{"formula": "Sc2Se3", "sg": "R-3c", "xc": "DFT-HSE06", "bulk modulus K [GPa]": 72}
{"formula": "Cu₄Zn₂Si₂Se₅S₃", "sg": "P1", "xc": "DFT-HSE06", "calculated band gap [eV]": 2.10}
{"formula": "BaLaIr₂Ge₆", "sg": "Amm2", "case": "same cell size and shape as BaSrIr₂Ge₆", "xc": "DFT-r2SCAN", "remark": "without LO-TO splitting", "maximum zone-center phonon frequency (no LO-TO splitting) [cm^-1]": 248}
{"formula": "CdIn₂SiAsP₃", "sg": "Cm", "xc": "optB88-vdW", "remark": "doubtful: it includes the strain energy of another functional's geometry", "excess enthalpy over a mechanical mixture of I-42m CdIn₂SiAs₄ and I-42m CdIn₂SiP₄ [meV atom⁻¹]": 3.764}
{"formula": "Be₂Zn₃SSe₄", "sg": "R3m", "xc": "DFT-r2SCAN", "cell volume per atom [Å^3/atom]": 19.9}
{"formula": "paratellurite (TeO₂)", "case": "under uniaxial strain of -1.2% in the [100] direction", "xc": "MACE-MPA-0 (machine-learned potential)", "cell volume per atom [Å^3/atom]": 16.1, "expt.": "unstrained TeO2 (P41212): volume 14.66 Å³/atom (diffraction)"}
{"formula": "anticotunnite Li₂O", "case": "under uniaxial strain of -0.5% in the [010] direction", "xc": "DFT-PBEsol", "static dielectric constant κ": 13.9, "expt.": "unstrained Li2O (Fm-3m): static permittivity 8.8 (polycrystal, 298 K)"}
{"formula": "Nb₂Mn₃Ge", "sg": "R-3m", "xc": "HISS", "magnetization M [μB per atom]": 2.01}
{"formula": "Hf₂Zr₂CN₃", "sg": "P-3m1", "xc": "OFR2", "formation enthalpy [eV/atom]": -1.70}
{"formula": "MgV2Te4", "sg": "C2/m", "xc": "SevenNet-l3i5 (machine-learned potential)", "minimum optical phonon frequency ω_min at the Γ point (imaginary modes negative) [cm^-1]": 66.80}
{"formula": "MgScAu₂", "sg": "P6₃/mmc", "xc": "DFT-r2SCAN", "phonon resistivity ρ_ph perpendicular to c at T = 300 K [μΩ cm]": 22.55, "e-ph resistivity at 300 K (I ∥ c) [μΩ cm]": 29.05, "λ_ep": 0.379, "electronic mean free path at T = 300 K [nm]": 5.884}
{"formula": "ordered AlP₀.₅Sb₀.₅", "sg": "R3m", "case": "at a pressure of 1 GPa", "xc": "revM06", "calculated band gap [eV]": 2.34}